DFT results

We ran HSE06 on Magnéli phase V$_5$O$_9$ and found that its ΔE$_f$ is -2.65 eV per atom. When it is measured, the formation enthalpy is -3380.4 kJ/mol (298 K).
We ran RPBE on RbY(TeO3)2 (Pnma) and found that its ΔE$_f$ is -1.76 eV per atom.
We ran r2SCAN on α-ThSi2-type LaSi2 (I41/amd) and found that its ΔE$_f$ is -0.69 eV per atom. In the lab, LaSi2 (I41/amd) shows a formation enthalpy of -183 kJ/mol, or -0.633 eV/atom (298 K).
When cubic Ag$_2$MoO$_4$ (No. 227) is calculated with BEEF-vdW, the ΔE$_f$ is -1.22 eV per atom. In the lab, it shows a formation enthalpy of -840.6 kJ/mol (298.15 K).
When rock-salt AgBr is calculated with r²SCANh, the ΔE$_f$ is -0.52 eV per atom. In the lab, AgBr (Fm-3m) shows a formation enthalpy of -99.5 kJ/mol (298 K).
We ran revPBE on tetragonal CaWO$_4$ (No. 88) and found that its ΔE$_f$ is -2.52 eV per atom. In experiments on it, the formation enthalpy is -387 kcal/mol (298 K).
When klockmannite CuSe (No. 194) is calculated with AM05, the ΔE$_f$ is -0.09 eV per atom. In experiments on CuSe (P63/mmc), the formation enthalpy is -39.6 kJ/mol (at 298 K, by calorimetry).
When chalcopyrite AgGaS2 (I-42d) is calculated with LDA, the ΔE$_f$ is -0.53 eV per atom. Experimentally, it has a formation enthalpy of -302.8 kJ/mol, or -0.7846 eV/atom (298 K, EMF).
We ran revPBE+D3 on tetragonal Zr$_2$Co (No. 140) and found that its ΔE$_f$ is -0.28 eV per atom. When Zr2Co (I4/mcm) is measured, the formation enthalpy is -79.19 kJ/mol (298 K, direct synthesis calorimetry).
When tetragonal CeB$_4$ (No. 127) is calculated with PET-OMATPES (a learned potential that was trained on r²SCAN), at its own relaxed structure and not DFT's, the ΔE$_f$ is -0.68 eV per atom.
We ran r²SCAN0 on Al2W3O12 (Pbcn) and found that its ΔE$_f$ is -2.55 eV per atom.
When antifluorite Li$_2$Se (No. 225) is calculated with r²SCAN+D3, the ΔE$_f$ is -1.46 eV per atom. In the lab, it shows a formation enthalpy of -96 kcal/mol (298 K).
When L12-ordered Mn$_3$Ir is calculated with B3LYP, the ΔE$_f$ is -0.40 eV per atom.
When zinc-blende CdSe (F-43m) is calculated with SCAN, the ΔE$_f$ is -0.70 eV per atom. As measured, CdSe (α (hexagonal), P63mc) has a formation enthalpy of -136 kJ/mol (298 K).
When hexagonal Y$_5$Pb$_3$ (No. 193) is calculated with BLYP, the ΔE$_f$ is -0.57 eV per atom. As measured, Y5Pb3 (P63/mcm) has a formation enthalpy of -518.4 kJ/mol (high-temperature direct synthesis calorimetry).
When defect chalcopyrite CdIn$_2$Te$_4$ (No. 82) is calculated with optB88-vdW, the ΔE$_f$ is -0.35 eV per atom.
We ran B3LYP on pyrochlore KOs$_2$O$_6$ and found that its ΔE$_f$ is -1.25 eV per atom.
When AlVTe2O8 (P21/c) is calculated with r²SCANh, the ΔE$_f$ is -1.96 eV per atom.
We ran PET-OMATPES (a learned potential that was trained on r²SCAN), at its own relaxed structure and not DFT's on orthorhombic HfAu$_3$ (No. 59) and found that its ΔE$_f$ is -0.51 eV per atom.
We ran PBE+D3 on minium (Pb$_3$O$_4$) and found that its ΔE$_f$ is -1.05 eV per atom. Measurements on it find a formation enthalpy of -734.7 kJ/mol (tetragonal, 298 K).
When BaTiSi3O9 (P-6c2) is calculated with PBE0, the ΔE$_f$ is -3.10 eV per atom.
When KNbO3 (Pm-3m) is calculated with PBEsol, the ΔE$_f$ is -2.59 eV per atom. In the lab, KNbO3 (orthorhombic perovskite, Amm2) shows a formation enthalpy of -1336 kJ/mol (powder, 298 K, oxide melt solution calorimetry with thermochemical cycle).
We ran rev-vdW-DF2 on Heusler Co$_2$FeGe and found that its ΔE$_f$ is -0.14 eV per atom. When it is measured, the formation enthalpy is -46.39 kJ/mol (powder, 298 K, high-temperature direct synthesis calorimetry).
We ran optB88-vdW on Heusler Ni$_2$MnSn (No. 225) and found that its ΔE$_f$ is -0.14 eV per atom. Experiment gives it a formation enthalpy of -119 kJ/mol (give or take 0.03, by high-temperature direct reaction calorimetry).